Crystal & Space group & experimental value & Method & net magnetic moment μ [μB/atom] \\
\hline
Co1 Fe2 Si1 & Fm-3m & saturation moment per atom 1.3 μB (polycrystal, 1.8 K, SQUID saturation magnetization) & r2SCAN & 1.6 \\